formula & symmetry & functional & remark & result & experiment \\
\hline
chalcopyrite BeCN$_{2}$ & I$\bar{4}$2d & AFQMC on cohesion (with the RPA's size correction) & - & AFQMC cohesive energy 5.68 eV atom⁻¹; relative correlation contribution to the cohesive energy 38 % & - \\
Ta$_{3}$Mn$_{3}$C & P4mm & r2SCAN & - & mass density 11.95 g/cc; formation energy with respect to competing phases 189 meV atom⁻¹; crystal binding energy relative to isolated atoms 6.03 eV atom⁻¹; electronic DOS g(E$_{F}$) 0.62 per eV per atom & - \\
LiOs$_{2}$Ir$_{2}$ & P6$_{3}$/mmc & r2SCAN & - & rigidity modulus 131 GPa; elastic modulus 329 GPa & - \\
Na$_{2}$SnSe$_{3}$ & C2/m & r2SCAN+rVV10 & - & magnetic moment per atom 0.0 μB/atom & - \\
Sb$_{2}$C$_{6}$AsF$_{9}$ & Pm & r2SCAN & - & heat of formation -1.6 eV atom⁻¹ & - \\
K2NaCuF6 & Fm-3m & PBE & - & mass density 3.13 g/cc; formation energy with respect to competing phases -55 meV atom⁻¹; crystal binding energy relative to isolated atoms 3.64 eV atom⁻¹ & - \\
Lu$_{2}$Be$_{2}$O$_{5}$ & C2/c & HSE06 & - & calculated direct gap E$_{g}$^dir 6.02 eV; mass density 8.33 g/cc & - \\
NaPbFe$_{2}$O$_{6}$ & Pc & r2SCAN & - & largest local moment 3.63 μB; saturation magnetisation μ_0M_s 0.78 T; magnitude of the spin polarisation of the Fermi-level density of states 73 % & - \\
Ba$_{2}$Ti$_{2}$Nb$_{3}$O$_{9}$ & P4/mmm & r2SCAN & - & magnetic moment per atom 0.0 μB/atom & - \\
Li$_{3}$AgF$_{6}$ & R$\bar{3}$ & r2SCAN & - & heat of formation -2.3 eV atom⁻¹ & - \\
HoAl3(BO3)4 & R32 & PBE & 4f moments left out & magnetic moment per atom 0.0 μB/atom & - \\
K$_{2}$S$_{2}$O$_{7}$ & P1 & PBEsol & - & heat of formation -1.8 eV atom⁻¹ & K2S2O7 (C2/c): formation enthalpy = -1986.6 kJ/mol (298 K) \\
In$_{2}$Bi & P6$_{3}$/mmc & r2SCAN & - & magnetic moment per atom 0.0 μB/atom & - \\
HfTiO$_{4}$ & C2/c & r2SCANh & - & calculated direct gap E$_{g}$^dir 4.64 eV; mass density 7.71 g/cc & HfTiO4 (Pbcn): density = 7.21 g/cm³ \\
Na$_{2}$ThTeO$_{6}$ & P2$_{1}$ & r2SCAN & - & cell volume per atom 13 Å³ per atom & - \\
BC$_{2}$N & Pmm2 & r2SCANh & - & cell volume per atom 6 Å³ per atom & - \\
Fe$_{2}$V$_{2}$O$_{7}$ & P$\bar{1}$ & r2SCAN & - & largest local moment 3.61 μB; saturation magnetisation μ_0M_s 0.00 T; energy change from FM to the most stable non-FM ordering -40.6 meV per magnetic atom & - \\
TbNiH$_{3}$ & Cmcm & PBE & 4f moments left out & largest local moment 0.32 μB; saturation magnetisation μ_0M_s 0.10 T; magnitude of the spin polarisation of the Fermi-level density of states 38 %; energy change from FM to the most stable non-FM ordering 0.0 meV per magnetic atom & - \\
Ta2Be & I4/mcm & PBE & - & heat of formation -0.2 eV atom⁻¹ & - \\
LiNbO$_{2}$ & P$\bar{6}$m2 & r2SCAN & - & magnetic moment per atom 0.0 μB/atom & - \\
Li$_{2}$PdO$_{2}$ & P$\bar{4}$m2 & HSE06 & - & calculated direct gap E$_{g}$^dir 1.75 eV & - \\
RbNaFe2O4 & I-4 & r2SCAN & - & cell volume per atom 15 Å³ per atom & - \\
AgO & R$\bar{3}$ & r2SCAN & - & cell volume per atom 13 Å³ per atom & AgO (C2/c): volume = 13.33 Å³/atom (diffraction) \\
monoclinic Na$_{2}$ZrCl$_{6}$ & - & HSE06 & - & calculated band gap 4.9 eV & - \\